DFT results

[M06-SX] TaCo2Al (Fm-3m), -0.75% biaxial strain in the (001) plane: density of states within about 0.2 eV of the Fermi energy = 0.130 states/eV per atom, spin polarization around the Fermi energy = 68.91 %, highest spin magnetic moment among all atomic sites = 1.407 Bohr magnetons; vs observed: unstrained TaCo2Al (Fm-3m): ordered moment = 0.75 μB (for Co)
[rVV10] Zr3TaN4 (Pmm2): density of states within about 0.2 eV of the Fermi energy = 0.359 states/eV per atom
[LDA] RuAgO3 (Pmmm): density of states within about 0.2 eV of the Fermi energy = 0.612 states/eV per atom
[vdW-DF] YAg2Al (P63/mmc): density of states within about 0.2 eV of the Fermi energy = 0.595 states/eV per atom
[PBEsol] Hf2WIn (P4/mmm): density of states within about 0.2 eV of the Fermi energy = 0.512 states/eV per atom, average vF = 4.645 10⁵ m/s, Hill shear modulus = 65.89 GPa, VRH-averaged elastic modulus E = 170.9 GPa, C11 = 226.4 GPa, C12 = 112.4 GPa
[r2SCAN] VGaO2 (R-3m) (remark: doubtful: the cells may be in different spin or electronic states, so their differences needn't come from the stated change): density of states within about 0.2 eV of the Fermi energy = 0.657 states/eV per atom, average vF = 2.888 10⁵ m/s
[HSE06] Ti3Pt (Pm-3n), -1% biaxial strain in the (111) plane: density of states within about 0.2 eV of the Fermi energy = 0.861 states/eV per atom, strain energy per atom = 2.265 meV atom⁻¹, average in-plane stress (σxx + σyy)/2 (tensile > 0) = -2.299 GPa
[TM] Hf3BN2 (Immm): density of states within about 0.2 eV of the Fermi energy = 0.226 states/eV per atom
[HSEsol+SOC] MoZn3 (P4/mmm), same cell size and shape as TaZn3: density of states within about 0.2 eV of the Fermi energy = 0.473 states/eV per atom, average vF = 4.531 10⁵ m/s
[HSE06] Ge3Sn3C2 (Cm): density of states within about 0.2 eV of the Fermi energy = 0.077 states/eV per atom
[HSE06] Au2SnSTe2 (P3m1): density of states within about 0.2 eV of the Fermi energy = 0.438 states/eV per atom
[LDA] AuPt (Pmmn): density of states within about 0.2 eV of the Fermi energy = 0.981 states/eV per atom, average vF = 3.557 10⁵ m/s
[PBEsol] TiRh2Ga (P4/mmm): density of states within about 0.2 eV of the Fermi energy = 0.704 states/eV per atom, average vF = 3.853 10⁵ m/s, Hill shear modulus = 75.71 GPa, VRH-averaged elastic modulus E = 203.0 GPa, C11 = 327.1 GPa, C12 = 122.0 GPa
[vdW-DF-cx] V2Rh3 (Immm), at 12 GPa: density of states within about 0.2 eV of the Fermi energy = 1.026 states/eV per atom
[PBEsol] Sc4AuIn3 (P4/mmm): density of states within about 0.2 eV of the Fermi energy = 0.923 states/eV per atom
[HISS] LuAlSi (Cmcm): density of states within about 0.2 eV of the Fermi energy = 0.242 states/eV per atom
[HSE06] Nb5Mo (Cmmm), uniaxial strain ∥ [010]: -1.2% (remark: doubtful: differences from other cells or methods may come from unequal k-meshes, smearings or other settings): density of states within about 0.2 eV of the Fermi energy = 0.889 states/eV per atom, strain energy per atom = 0.872 meV atom⁻¹, σ_uniaxial (tensile > 0) = -1.498 GPa
[HSE06] LaPtAsO (P4/nmm): density of states within about 0.2 eV of the Fermi energy = 0.282 states/eV per atom
[r²SCAN+SOC] IrCoCuAl (F-43m): density of states within about 0.2 eV of the Fermi energy = 0.578 states/eV per atom, highest spin magnetic moment among all atomic sites = 1.544 Bohr magnetons, maximum on-site orbital magnetic moment (absolute value) = 0.066 Bohr magnetons
[PBEsol] MoAuAl (I4mm): density of states within about 0.2 eV of the Fermi energy = 0.567 states/eV per atom, average vF = 4.024 10⁵ m/s, Hill shear modulus = 44.66 GPa, VRH-averaged elastic modulus E = 124.2 GPa, C11 = 297.5 GPa, C12 = 131.8 GPa
[r2SCAN] RhNiCuIn (F-43m): density of states within about 0.2 eV of the Fermi energy = 0.333 states/eV per atom, average vF = 5.470 10⁵ m/s
[HSE06] Zn2LaCu (F-43m): density of states within about 0.2 eV of the Fermi energy = 0.308 states/eV per atom, average vF = 5.410 10⁵ m/s
[PBEsol+SOC] Mo3Pd (Pm-3n): density of states within about 0.2 eV of the Fermi energy = 1.000 states/eV per atom
[rev-vdW-DF2] Ti2NbB2 (P4/mbm), same cell size and shape as Ti2VB2: density of states within about 0.2 eV of the Fermi energy = 0.801 states/eV per atom
[optB86b-vdW] molybdenum monoarsenide (P-6m2), uniaxial strain ∥ [0001]: -2%: density of states within about 0.2 eV of the Fermi energy = 0.500 states/eV per atom, average vF = 5.019 10⁵ m/s, directionally averaged bare plasma frequency = 4.820 eV, ħω_p,ab = 4.603 eV, Drude ħω_p (c-axis component) = 5.226 eV, bulk resistivity × MFP, directional mean = 12.27 10⁻¹⁶ Ω m²
[HSE06] MoAlB4 (P6/mmm): density of states within about 0.2 eV of the Fermi energy = 0.289 states/eV per atom, Hill shear modulus = 137.3 GPa, VRH-averaged elastic modulus E = 347.8 GPa, C11 = 578.0 GPa, C12 = 187.8 GPa, C13 = 70.89 GPa
[HSE03] Cu2Te2S (C2/m): density of states within about 0.2 eV of the Fermi energy = 0.308 states/eV per atom
[WC] In3BiTe4 (I4/mmm) (remark: doubtful): density of states within about 0.2 eV of the Fermi energy = 0.536 states/eV per atom
[r2SCAN] TiZn3 (P63/mmc): density of states within about 0.2 eV of the Fermi energy = 0.459 states/eV per atom
[r²SCAN+SOC] Mg2SbN (R-3m): density of states within about 0.2 eV of the Fermi energy = 0.111 states/eV per atom
[r2SCAN] ScTiSnN (P63mc): density of states within about 0.2 eV of the Fermi energy = 0.469 states/eV per atom
[rSCAN] Ti4ZnSiC2 (P-6m2): density of states within about 0.2 eV of the Fermi energy = 0.438 states/eV per atom